[PBEsol] CsCl-type ZrRu, pressurized to 2 GPa: mean atomic volume = 16.7 Å³/atom; vs measured: ZrRu (Pm-3m) at ambient pressure: volume 17.16 Å³/atom (diffraction)